When Ruddlesden-Popper Sr3Ti2O7 with 2 La for Sr and 2 Na for Sr in 2 formula units (lowest arrangement found, stress-free, space group Cc, the ideal Ruddlesden-Popper cell's axes a ≤ b) is calculated with DFT-LDA (remark: not checked against measurements), the a-axis lattice constant is 3.790 Å, the unit-cell edge length b is 3.790 Å, the c-axis length is 20.302 Å, the volume per f.u. is 145.81 Å3, the average cation–anion–cation bond angle between linked octahedra is 160.8 deg and the maximum deviation of the cell angles from 90° is 0.2 deg.
Measurements on HfH2 (I4/mmm) find a = 3.478, c = 4.361 Å (diffraction). When epsilon-HfH<sub>2</sub> is calculated with r2SCAN meta-GGA, the cell parameter a is 3.466 Å and the c-axis length is 4.306 Å.
When GaN in the flat-layer P6_3/mmc-type hexagonal structure (planarity imposed), 8.33% of cation sites occupied by Y (ε<sub>xx</sub> = ε<sub>yy</sub> = +3% referred to the wurtzite phase's (0001) plane, one SQS realization, Ga<sub>44</sub>Y<sub>4</sub>N<sub>48</sub>) is calculated with r2SCAN meta-GGA (remark: not checked against measurements), the a-axis lattice constant is 3.336 Å and the unit-cell parameter c is 4.829 Å.
We ran r2SCAN meta-GGA on polar orthorhombic (Pca21) Hf0.5Zr0.5O2 with Al on 6.25% of the cation sites and compensating vacancies on 1.56% of the O sites ((111) film at -2% biaxial strain, one quasi-random Hf15Zr15Al2O63 cell) (remark: not checked against measurements; the polar phase is strongly distorted) and found that its a-axis lattice constant is 5.241 Å, its cell parameter b is 5.035 Å and its unit-cell parameter c is 5.057 Å.
When polar orthorhombic (Pca21) ZrO<sub>2</sub> with La on 6.25% of the cation sites and Ta on 6.25% of the cation sites (σ = 0, single SQS configuration, Zr<sub>28</sub>La<sub>2</sub>Ta<sub>2</sub>O<sub>64</sub>) is calculated with HSE06 hybrid DFT (remark: not checked against measurements), the a-axis lattice constant is 5.293 Å, the cell parameter b is 5.093 Å and the unit-cell parameter c is 5.116 Å.
We ran r2SCAN+rVV10 on tin-alloyed rutile TiO<sub>2</sub> containing 5 Sn in place of Ti per 8 formula units (one fully relaxed SQS cell, Imm2, axes of the ideal rutile cell, a ≤ b) (remark: not checked against measurements) and found that its a-axis lattice constant is 4.694 Å, its unit-cell edge length b is 4.694 Å, its c-axis length is 3.110 Å, its volume per f.u. is 34.27 Å3 and its maximum deviation of the cell angles from 90° is 0.2 deg.
We ran HSE06 hybrid DFT on polar orthorhombic (Pca21) ZrO<sub>2</sub> with Sb on 6.25% of the cation sites and compensating vacancies on 1.56% of the O sites (σ = 0, single SQS configuration, Zr<sub>30</sub>Sb<sub>2</sub>O<sub>63</sub>) (remark: not checked against measurements) and found that its a-axis lattice constant is 5.296 Å, its cell parameter b is 5.068 Å and its unit-cell parameter c is 5.102 Å.
When polar Pca2₁ Hf<sub>0.5</sub>Zr<sub>0.5</sub>O<sub>2</sub> with cation-site Nb and anion-site N fractions of 6.25% and 3.12% respectively (σ = 0, single SQS configuration, Hf<sub>15</sub>Zr<sub>15</sub>Nb<sub>2</sub>O<sub>62</sub>N<sub>2</sub>) is calculated with HSE06 hybrid DFT (remark: not checked against measurements), the a-axis lattice constant is 5.258 Å, the cell parameter b is 5.035 Å and the unit-cell parameter c is 5.069 Å.
We ran DFT-LDA on magnesium- and silicon-codoped wurtzite AlN, with 8.33% and 8.33% of cation sites occupied, respectively ((0001) film, in-plane biaxial strain +1%, a single quasi-random Al<sub>40</sub>Mg<sub>4</sub>Si<sub>4</sub>N<sub>48</sub> configuration) (remark: not checked against measurements) and found that its a-axis lattice constant is 3.125 Å and its unit-cell parameter c is 4.921 Å.
When (Ca, Ti)-codoped AlN in the rocksalt structure (25% and 25% of cation sites, respectively) (σ = 0, single SQS configuration, Al<sub>24</sub>Ca<sub>12</sub>Ti<sub>12</sub>N<sub>48</sub>) is calculated with r2SCAN+rVV10 (remark: not checked against measurements), the a-axis lattice constant is 4.334 Å.
We ran r2SCAN meta-GGA on h-BN-like bulk Al<sub>0.75</sub>Sc<sub>0.25</sub>N (layers kept flat) with 4.17% cation-site Zn and 4.17% anion-site O substitution (σ = 0, single SQS configuration, Al<sub>34</sub>Sc<sub>12</sub>Zn<sub>2</sub>N<sub>46</sub>O<sub>2</sub>) (remark: not checked against measurements) and found that its a-axis lattice constant is 3.401 Å and its unit-cell parameter c is 4.277 Å.
Experimentally, LaAuSb (P63/mmc) has a = 4.638, c = 16.831 Å (295 K, diffraction). We ran r2SCAN meta-GGA on LaAuSb (P63/mmc) (remark: without dispersion, so weakly bound layers or chains may lie too far apart) and found that its cell parameter a is 4.680 Å and its c-axis length is 17.168 Å.
When indium-doped wurtzite AlN (33.3% of cation sites) ((0001) film, in-plane biaxial strain -2%, a single quasi-random Al<sub>32</sub>In<sub>16</sub>N<sub>48</sub> configuration) is calculated with r2SCAN meta-GGA (remark: not checked against measurements), the a-axis lattice constant is 3.182 Å and the unit-cell parameter c is 5.298 Å.
When GaAu2Mg (P63/mmc) is measured, a = 4.402, c = 8.54 Å (297 K, diffraction). We ran r2SCAN meta-GGA on GaAu<sub>2</sub>Mg (P6<sub>3</sub>/mmc) and found that its cell parameter a is 4.3851 Å and its c-axis length is 8.687 Å.
When ZrO<sub>2</sub> with molybdenum on 12.5% of its cation sites and charge-compensating vacancies on 6.25% of its cation sites, in the polar orthorhombic Pca2_1 phase (σ = 0, single SQS configuration, Zr<sub>26</sub>Mo<sub>4</sub>O<sub>64</sub>) is calculated with r2SCAN meta-GGA (remark: not checked against measurements), the a-axis lattice constant is 5.336 Å, the cell parameter b is 5.051 Å and the unit-cell parameter c is 5.106 Å.
We ran r2SCAN meta-GGA on CuCa<sub>2</sub> (Pnma) (lattice parameters b < a < c) (remark: without dispersion, so weakly bound layers or chains may lie too far apart) and found that its cell parameter a is 6.083 Å, its cell parameter along the b axis is 4.144 Å and its c-axis length is 14.542 Å.
We ran DFT-LDA on zinc-doped wurtzite BeO (33.3% of cation sites) (σ = 0, single SQS configuration, Be<sub>32</sub>Zn<sub>16</sub>O<sub>48</sub>) (remark: not checked against measurements) and found that its a-axis lattice constant is 2.839 Å and its unit-cell parameter c is 4.612 Å.
As measured, WSi2 (I4/mmm) has a = 3.211, c = 7.829 Å (C11, tetragonal). When tetragonal WSi<sub>2</sub> is calculated with DFT (PBEsol), the cell parameter a is 3.2026 Å and the c-axis length is 7.8158 Å.
Experiment gives PtMgSb (F-43m) a = 6.263 Å (filled zincblende type). When half-Heusler PtMgSb is calculated with DFT (PBEsol), the cell parameter a is 6.2773 Å.
We ran r2SCAN meta-GGA on scandium-doped wurtzite GaN (16.7% of cation sites) (σ = 0, single SQS configuration, Ga<sub>40</sub>Sc<sub>8</sub>N<sub>48</sub>) and found that its a-axis lattice constant is 3.242 Å and its unit-cell parameter c is 5.207 Å.
Measurements on VAl3 (I4/mmm) find a = 3.78, c = 8.33 Å (D0_22). We ran DFT (PBEsol) on D022 VAl<sub>3</sub> (I4/mmm) and found that its cell parameter a is 3.738 Å and its c-axis length is 8.245 Å.
As measured, Cu2La (P6/mmm) has a = 4.346, c = 3.807 Å (diffraction). When Cu<sub>2</sub>La (P6/mmm) is calculated with r2SCAN meta-GGA, the cell parameter a is 4.2993 Å and the c-axis length is 3.8693 Å.
We ran r2SCAN+rVV10 on polar orthorhombic (Pca21) Hf<sub>0.5</sub>Zr<sub>0.5</sub>O<sub>2</sub> with Y on 12.5% of the cation sites and compensating vacancies on 3.12% of the O sites ((111) film, in-plane biaxial strain -2%, a single quasi-random Hf<sub>14</sub>Zr<sub>14</sub>Y<sub>4</sub>O<sub>62</sub> configuration) (remark: not checked against measurements) and found that its a-axis lattice constant is 5.207 Å, its cell parameter b is 5.054 Å and its unit-cell parameter c is 5.112 Å.
When Sc-doped anatase TiO<sub>2</sub> with 2 Sc substituting for Ti and 1 oxygen vacancy per 12 formula units (space group P1, fully optimized lattice, most stable atomic arrangement found, axes referred to ideal anatase with a ≤ b) is calculated with r2SCAN+rVV10 (remark: not checked against measurements), the a-axis lattice constant is 3.767 Å, the unit-cell edge length b is 3.855 Å, the c-axis length is 9.811 Å, the volume per f.u. is 35.62 Å3 and the maximum deviation of the cell angles from 90° is 0.7 deg.
When layered hexagonal (held flat) Al0.67Sc0.33N with Ca on 12.5% of the cation sites and compensating vacancies on 4.17% of the N sites (stress-free, one quasi-random Al26Sc16Ca6N46 cell) is calculated with DFT (PBEsol) (remark: not checked against measurements), the a-axis lattice constant is 3.509 Å and the unit-cell parameter c is 4.387 Å.
When oxygen-deficient Al-doped rutile TiO<sub>2</sub> (2 Ti-site Al and 1 O vacancy in 8 f.u.) ((101) epilayer, -1% biaxial strain, most stable atomic arrangement identified, sp. gr. P1, crystallographic axes of ideal rutile) is calculated with r2SCAN+rVV10 (remark: not checked against measurements), the a-axis lattice constant is 4.511 Å, the unit-cell edge length b is 4.489 Å, the c-axis length is 2.961 Å, the volume per f.u. is 29.96 Å3 and the maximum deviation of the cell angles from 90° is 1.7 deg.
We ran DFT-LDA on B3-type AlN with Cr at 4.17% cation-site occupancy (σ = 0, single SQS configuration, Al<sub>46</sub>Cr<sub>2</sub>N<sub>48</sub>) (remark: not checked against measurements) and found that its a-axis lattice constant is 4.346 Å.
When Y-doped polar orthorhombic (Pca2_1) HfO<sub>2</sub> with Y on 6.25% of cation sites, compensating vacancies on 1.56% and uncompensated vacancies on 3.12% of the O sites (σ = 0, single SQS configuration, Hf<sub>30</sub>Y<sub>2</sub>O<sub>61</sub>) is calculated with DFT (PBEsol) (remark: not checked against measurements; an electronic state is unsure), the a-axis lattice constant is 5.234 Å, the cell parameter b is 5.035 Å and the unit-cell parameter c is 5.054 Å.
We ran DFT (PBEsol) on η2-CuAl (C2/m) and found that its cell parameter a is 11.955 Å, its cell parameter along the b axis is 4.0591 Å and its c-axis length is 6.8333 Å.
We ran HSE06 hybrid DFT on orthorhombic ZrO<sub>2</sub> (Pca21, No. 29) with 6.25% of its cations replaced by La, one (001) cation plane being filled before the adjacent one is started, and 1.56% of its O sites left vacant to balance the charge (unstrained Zr<sub>30</sub>La<sub>2</sub>O<sub>63</sub> supercell) (remark: not checked against measurements) and found that its a-axis lattice constant is 5.283 Å, its cell parameter b is 5.101 Å and its unit-cell parameter c is 5.126 Å.
When GaN in the flat-layer P6_3/mmc-type hexagonal structure (planarity imposed), 41.7% of cation sites occupied by Gd (σ = 0, single SQS configuration, Ga<sub>28</sub>Gd<sub>20</sub>N<sub>48</sub>) is calculated with DFT (PBEsol) (remark: not checked against measurements), the a-axis lattice constant is 3.653 Å and the unit-cell parameter c is 4.847 Å.
When GaN in the flat-layer P6_3/mmc-type hexagonal structure (planarity imposed), 4.17% of cation sites occupied by Yb (σ = 0, single SQS configuration, Ga<sub>46</sub>Yb<sub>2</sub>N<sub>48</sub>) is calculated with DFT (PBEsol) (remark: not checked against measurements), the a-axis lattice constant is 3.335 Å and the unit-cell parameter c is 4.709 Å.